First-principles data

At the r2SCAN meta-GGA level, T′-CuLa2O4 (I4/mmm) shows a N(E) within ~0.2 eV of EF of 0.107 states/eV per atom.

According to SCAN, hexagonal Ni2TiSi (P6_3/mmc) has a N(E) within ~0.2 eV of EF of 0.631 states/eV per atom.

According to DFT (PBEsol), orthorhombic PtCo (Pmma) has a N(E) within ~0.2 eV of EF of 1.024 states/eV per atom, a mean carrier speed at the Fermi energy of 3.184 10⁵ m/s, a near-EF spin polarization of -59.71 % and a highest spin moment of any atom of 1.916 μ_B. Measurements on PtCo (P4/mmm) find an ordered moment of 1.7 μB (for Co, on a powder).

At the SOGGA level, orthorhombic Mo6NbTi (Amm2) shows a N(E) within ~0.2 eV of EF of 0.572 states/eV per atom.

At the v2-sregTM level, hexagonal GaCd (P-6m2) shows a N(E) within ~0.2 eV of EF of 0.400 states/eV per atom.

According to vdW-DF, orthorhombic GaNi2Cu2Zr (Imm2) ((001) in-plane biaxial strain of -0.5%) has a N(E) within ~0.2 eV of EF of 0.720 states/eV per atom.

According to DFT (PBEsol), tetragonal CuZnTiHf (P4mm) (fixed HfTiAuCu cell) has a N(E) within ~0.2 eV of EF of 0.414 states/eV per atom, a mean carrier speed at the Fermi energy of 4.307 10⁵ m/s, a direction-averaged Drude plasma frequency of 3.696 eV, an in-plane Drude plasma frequency of 4.267 eV, a Drude ħω_p (c-axis component) of 2.138 eV and a ρ0λ averaged over transport directions of 17.18 10⁻¹⁶ Ω m².

According to r2SCAN+D3(BJ), tetragonal Pd4S (P-42_1c) (+2% strain applied along the [110] axis) has a N(E) within ~0.2 eV of EF of 0.496 states/eV per atom, a strain-induced change in total energy of 2.269 meV atom⁻¹ and a uniaxial stress (tension positive) of 2.497 GPa.